Simulation summary

formula	functional	theoretical largest gap near EF [eV]	theoretical occupied-unoccupied gap [eV]	experiment
2H-WSe2	B3LYP	2.011	2.011	band gap = 1.2 eV (2H)